Simulation summary

* LiMo2N3 in P6322: r2SCAN volume 9.6 Å³/atom
* HgS in Pnma: rev-vdW-DF2 volume 25.1 Å³/atom; vs measured: HgS (F-43m): volume = 25.05 Å³/atom (diffraction)